Q: What does r²SCAN give for Tb4Ga13 (P2/m) (remark: 4f moments left out)?
A: The magnetic moment per atom is 0.00 Bohr magnetons per atom.

Task: estimate the r²SCAN result for TiCu4 (I4/m).
Answer: magnetic moment per atom 0.00 Bohr magnetons per atom

Q: What does r2SCAN+U, at the ground state's structure give for Gd10Lu3Sc3O24 (P-1)?
A: The estimated depth of the Ce³⁺ 5d level below the conduction band edge is 0.22 eV.

Q: What does r²SCAN give for W7TcSi2 (Pmma)?
A: The formation energy per atom is -0.13 eV per atom.

Task: estimate the r²SCAN result for the (001) surface of Mn10RhPd33I2 (Amm2).
Answer: specific surface energy 0.07 J m⁻²

Task: estimate the r2SCAN+rVV10 result for TeF6 (R-3).
Answer: position of the hole polaron level relative to the valence band edge 3.34 eV and self-trapping energy E_ST of a hole 1.06 eV

Task: estimate the DD-r2SCANH with spin-orbit coupling result for Zr8ON10 (R-3m).
Answer: theoretical band gap 2.18 eV

Q: What does r²SCAN give for TaNb2O6 (P42/mnm)?
A: The density is 7.19 g/cm^3, the energy relative to the most stable decomposition products is 37 meV atom⁻¹, the energy of cohesion is 7.02 eV per atom and the DOS at the Fermi level is 0.24 per eV per atom.

Q: What does r²SCAN give for MnRuTe (F-43m)?
A: The cell volume per atom is 18.8 A^3/atom.

Task: estimate the DD-r2SCANH with spin-orbit coupling result for HgCdBe3Se5 (C2221).
Answer: difference between the lowest direct and fundamental band gaps (E_dir − E_g) in DD-r2SCANH 0.00 eV

Task: estimate the r2SCAN+rVV10 result for CsScHf3N5 (R3m).
Answer: cell volume per atom 13.6 A^3/atom

Task: estimate the r²SCAN result for the (114) surface of Nb3Al2C2 (I4/mmm).
Answer: vacuum work function 3.91 eV

Task: estimate the r2SCAN+rVV10 result for the (0001) surface of WBSe3 (R3m).
Answer: specific surface energy 0.17 J m⁻²

Task: estimate the r²SCAN result for yuanjiangite (AuSn).
Answer: cell volume per atom 23.0 A^3/atom
Experimentally, AuSn (P63/mmc) has a volume of 22.35 Å³/atom (diffraction).

Q: What does r²SCAN give for Pd2AuHg (P4/mmm)?
A: The compression modulus is 147 GPa.

Task: estimate the r2SCAN+rVV10 result for Al14Sb17 (R3m).
Answer: rigidity modulus 28 GPa and modulus of elasticity 71 GPa